We ran MACE-MPA-0+D3(BJ) (machine-learned potential) on tetragonal Ba2ZrTiO6 in P4/mmm and found that its average volume per atom is 14 Å³/atom.
When tetragonal CoAg in P4/nmm is calculated with PET-OMat-S (machine-learned potential), the average volume per atom is 14 Å³/atom.
When tetragonal BaSrZrTiO6 in I-4 is calculated with MACE-MPA-0 (machine-learned potential), the average volume per atom is 14 Å³/atom.
When orthorhombic RuIrGe2 in Pmn21 is calculated with PET-MAD-S 1.6 (machine-learned potential), the average volume per atom is 15 Å³/atom.
We ran MACE-MPA-0 (machine-learned potential) on ilmenite-type magnesium metatitanate and found that its average volume per atom is 11 Å³/atom. Experimentally, it has a volume of 10.25 Å³/atom (diffraction).
We ran PET-MAD-S 1.6 (machine-learned potential) on monoclinic Zr2Se3S in P21 and found that its average volume per atom is 23 Å³/atom.
We ran LDA on MgO in Fm-3m and found that its average volume per atom is 9 Å³/atom. Measurements on it find a volume of 9.33 Å³/atom (diffraction).
We ran GGA-PBE on germanium (Ge) and found that its average volume per atom is 24 Å³/atom. As measured, it has a volume of 22.64 Å³/atom (298 K, diffraction).
We ran r²SCAN+D3(BJ)-ATM on ilmenite-type magnesium metastannate and found that its average volume per atom is 11 Å³/atom.
When trigonal HfZr2N3 in P-3m1 is calculated with PET-OMAD-S (machine-learned potential), the average volume per atom is 12 Å³/atom.
We ran PET-MAD-S 1.6+D3(BJ) (machine-learned potential) on Janus SnSSe in P3m1 and found that its average volume per atom is 24 Å³/atom.
When triclinic TiSnSe4O12 in P-1 is calculated with GGA-PBEsol, the average volume per atom is 14 Å³/atom.
We ran GGA-PBE on Ga3Al4PAs6 in Cm and found that its average volume per atom is 23 Å³/atom.
We ran GGA-PBEsol on Li2CS3 in C2/c and found that its average volume per atom is 19 Å³/atom.
We ran r²SCAN on rhombohedral NaYSe2 in R-3m and found that its average volume per atom is 26 Å³/atom.
We ran GGA-PBE on rhombohedral cobalt monoaluminide (CoAl) in R-3m and found that its average volume per atom is 12 Å³/atom.
We ran LAK on Pb2TeSe in P4/mmm and found that its average volume per atom is 35 Å³/atom.
We ran GGA-PBE on GaAl3 in P21/m and found that its average volume per atom is 17 Å³/atom.
When triclinic Ta2Nb2As3P in P1 is calculated with GGA-PBE, the average volume per atom is 17 Å³/atom.
We ran GGA-PBE on BaSrTi2O6 in Fm-3m and found that its average volume per atom is 13 Å³/atom.
We ran LDA+U on Ba2MoWO8 in I-4 and found that its average volume per atom is 16 Å³/atom.
When monoclinic HfSnSO3 in Cm is calculated with r²SCAN, the average volume per atom is 14 Å³/atom.
When rhombohedral NiAgAl2 in R-3m is calculated with GGA-PBEsol, the average volume per atom is 14 Å³/atom.
When monoclinic Ag10P2S8ICl3 in Cm is calculated with GGA-PBEsol, the average volume per atom is 21 Å³/atom.